{"compound": "SrCaTi2O6", "space_group": "I-42m", "method": "B3LYP", "theoretical band gap [eV]": 4.1}
{"compound": "CaZn5O6", "space_group": "R3", "method": "WC", "theoretical band gap [eV]": 1.2}
{"compound": "orthorhombic AsBGaSb", "space_group": "Pmm2", "method": "LDA", "theoretical band gap [eV]": 0.0}
{"compound": "tetragonal Nb2Se5", "space_group": "I4/mmm", "system": "under 2 GPa", "method": "PBE", "theoretical band gap [eV]": 0.0}
{"compound": "monoclinic AlGaO3", "method": "HSE06@PBE", "theoretical band gap [eV]": 5.2, "lab value": "AlGaO3 (alloy, R-3c): band gap 6.45 eV (film, XPS energy-loss onset)"}
{"compound": "tetragonal La2O6ScTi", "space_group": "P4/mmm", "system": "lattice fixed to that of La2TiFeO6", "method": "PBEsol", "theoretical band gap [eV]": 0.0}
{"compound": "tetragonal Al2CoCu", "space_group": "P4/mmm", "method": "SCAN", "theoretical band gap [eV]": 0.0}
{"compound": "rock-salt silver(I) bromide", "method": "GW (G0W0 from PBE)", "theoretical band gap [eV]": 1.8, "lab value": "band gap 2.68 eV (indirect)"}
{"compound": "GaAl3N4", "space_group": "P-43m", "system": "at 16 GPa", "method": "GW (G0W0 from PBE)", "theoretical band gap [eV]": 4.9, "lab value": "Al0.75Ga0.25N (alloy, wurtzite, P63mc): band gap 5.25 eV (film, 300 K, deep-UV photoluminescence)"}
{"compound": "hexagonal BiInSr", "space_group": "P6_3/mmc", "system": "lattice fixed to that of SrAgBi", "method": "PBE", "theoretical band gap [eV]": 0.0}
{"compound": "orthorhombic MoO12Re3", "space_group": "Cmmm", "method": "PBEsol", "theoretical band gap [eV]": 0.0}
{"compound": "rock-salt silver monofluoride", "space_group": "Fm-3m", "system": "biaxially strained by -1% in the (110) plane", "method": "PBE", "theoretical band gap [eV]": 0.0, "lab value": "unstrained AgF (Fm-3m): band gap 2.8 eV (4.8 K)"}
{"compound": "rhombohedral GeO6TiZn2", "space_group": "R3", "method": "PBE", "theoretical band gap [eV]": 2.5}
{"compound": "orthorhombic Co2Mo3Ni", "space_group": "Cmmm", "method": "PBEsol", "theoretical band gap [eV]": 0.0}
{"compound": "Ti5SiN8", "space_group": "F-43m", "system": "+2% biaxial strain in the (001) plane, other dimensions held", "method": "PBE", "theoretical band gap [eV]": 0.4}
{"compound": "Ta3CN2", "space_group": "P-3m1", "method": "LAK", "theoretical band gap [eV]": 0.0}